DFT results

formula; symmetry; case; measured; functional; remark; result
orthorhombic NaCuTiS3; Pnma; Ni_Cu defect, 1 out of 8; -; HISS; -; "calculated widest band gap in the vicinity of the Fermi level 1.387 eV; calculated energy of the lowest unoccupied state relative to the highest occupied state 1.387 eV; total magnetic moment per cell 1 Bohr magnetons; largest single-site spin moment (m_max) 0.938 Bohr magnetons"
trigonal ZnO; P3m1; Ag_Zn defect, 1 out of 18; undoped ZnO (P63mc): band gap 3.4 eV; DFT (PBEsol); -; "calculated widest band gap in the vicinity of the Fermi level 0.400 eV; calculated energy of the lowest unoccupied state relative to the highest occupied state 0.000 eV"
CsBiNb2O7; Pmc21; F substituting for O (site 4 of 4), 1 in 28; -; LC-ωPBE; doubtful: the run may have ended in a false, metastable or unconverged electronic or spin state; "calculated widest band gap in the vicinity of the Fermi level 6.159 eV; calculated energy of the lowest unoccupied state relative to the highest occupied state 0.000 eV; total magnetic moment per cell 0.000 Bohr magnetons; largest single-site spin moment (m_max) 0.000 Bohr magnetons"
tetragonal Zn2TiO4; -; Pt_Zn defect (6-fold site), 1 out of 8; undoped Zn2TiO4 (cubic inverse spinel, Fd-3m): optical gap 3.44 eV (direct Tauc plot, phase assigned within multiphase powder, diffuse reflectance Tauc plot); r²SCANh; -; "calculated widest band gap in the vicinity of the Fermi level 2.231 eV; calculated energy of the lowest unoccupied state relative to the highest occupied state 2.231 eV"